## Tl2Ca(CN2)2 (P-3m1)
r2SCAN+rVV10 results
ρ: 5.54 g/cm3
energy relative to competing phases: 61 meV/atom
cohesive energy: 5.03 eV atom⁻¹

## K2Ni2Si2O7 (C2/m)
r2SCAN+U results
calculated minimum vertical gap between the valence and conduction bands: 3.66 eV

## TiTa₂Co₃Si₂P (Imm2)
HSE06 results
calculated minimum vertical gap between the valence and conduction bands: 2.11 eV
calculated band-gap energy (incl. SOC): 1.83 eV

## ordered IrGa₀.₅Al₀.₅ (P4/mmm)
r2SCAN results
elastic shear modulus: 61 GPa
Young modulus: 168 GPa

## sodium indium telluride (NaInTe₂) (I4/mcm)
HSE06 results
atomic volume: 31.6 Å^3/atom
experimental value: volume = 31.53 Å³/atom (diffraction)

## Ti2Co3Ni3 (Pmmm)
r2SCAN results
elastic shear modulus: 109 GPa
Young modulus: 277 GPa

## LiSr2Mg2ScN4 (P21)
r2SCAN+U ΔSCF, scaled to measurement results
estimated E_abs (Ce³⁺, lowest 4f→5d): 1.66 eV

## SrHfZrOs₃PtAl₂ (Pmmn)
PBEsol results
bulk modulus: 109 GPa

## potassium indium selenide (KInSe) (Cmcm)
r2SCAN+rVV10 results
ρ: 4.18 g/cm3
energy relative to competing phases: -1 meV/atom
cohesive energy: 3.07 eV atom⁻¹

## lithium lanthanum arsenide (Li₃La₂As₃) (P6₃/mcm)
r2SCAN+rVV10 results
bulk modulus: 50 GPa

## sodium mercury selenide (Na₂HgSe₂) (C2/m), (111̄) slab
r2SCAN+rVV10 results
surface energy: 0.34 J/m²

## Li2ZrN2 (P-3m1), (0001) surface
r2SCAN results
surface energy: 0.54 J/m²

## Hg5Cd5Se4S6 (P2)
r2SCAN+rVV10 results
magnetic moment: 0.00 μB/atom

## yttrium aluminum nitride (YAl₁₃N₁₄) (C222)
r2SCAN results
atomic volume: 10.9 Å^3/atom

## Th₂Tc₂FeCoSi₄ (Ibam), (001) slab
r2SCAN results
vacuum work function: 2.80 eV

## NaMg₂₆Se₂₆I (F4̄3m)
HSEsol results
atomic volume: 26.4 Å^3/atom

## zinc-blende Sn₀.₅Si₀.₅
r2SCAN results
ρ: 4.48 g/cm3
cohesive energy: 3.81 eV atom⁻¹

## thallium yttrium fluoride (TlY₃F₁₀) (Fm3̄m)
r2SCAN results
ion-clamped dielectric constant (r²SCAN): 2.64

## Na₂Ti₄Nb₄VN₁₁ (R3̄m)
r2SCAN results
bulk modulus: 219 GPa

## Co-Ni-Pt compound Co₃NiPt₅ (C2), (001) slab
r2SCAN results
vacuum work function: 5.20 eV

## dysprosium nickel silicide (Dy₆Ni₁₆Si₇) (Fm3̄m)
PBEsol results
atomic volume: 13.5 Å^3/atom

## Ag₃PbZn₄In(AsO₄)₆ (C2), (110) slab
r2SCAN results
remark: may be polar
surface energy: 0.66 J/m²

## CsTh₂As₂P (P6₃mc)
r2SCAN+rVV10 results
magnetic moment: 0.00 μB/atom

## calcium palladium nitride (CaPd₃N) (Pm3̄m), (110) slab
r2SCAN results
surface energy: 1.21 J/m²

## Ti-Co-Ga compound Ti₃Co₄Ga (R3̄m), (123̄8) slab
r2SCAN results
surface energy: 2.72 J/m²

## HfSiO₄ (I4₁/amd), element: O
r2SCAN results
average screening contribution to the O 1s shift: 2.33 eV

## rubidium hafnium niobium nitride (RbHf₇Nb₂N₁₀) (R3̄m)
r2SCAN results
atomic volume: 12.2 Å^3/atom

## HoPSe₄ (P1̄)
r2SCAN+rVV10 results
atomic volume: 26.7 Å^3/atom

## calcium iron oxide (Ca₂Fe₆O₁₁) (R32)
r2SCAN+U results
ρ: 4.40 g/cm3
energy relative to competing phases: 41 meV/atom

## cerium niobium oxide (Ce₆NbO₁₂) (R3̄)
r2SCAN results
ΔH_f: -3.64 eV atom⁻¹

## Al₄CO₄ (Cc)
HSE06 results
calculated energy gap: 4.98 eV

## FeGeSi₃₀ (P1)
r2SCAN results
ρ: 2.51 g/cm3
energy relative to competing phases: 107 meV/atom
cohesive energy: 4.56 eV atom⁻¹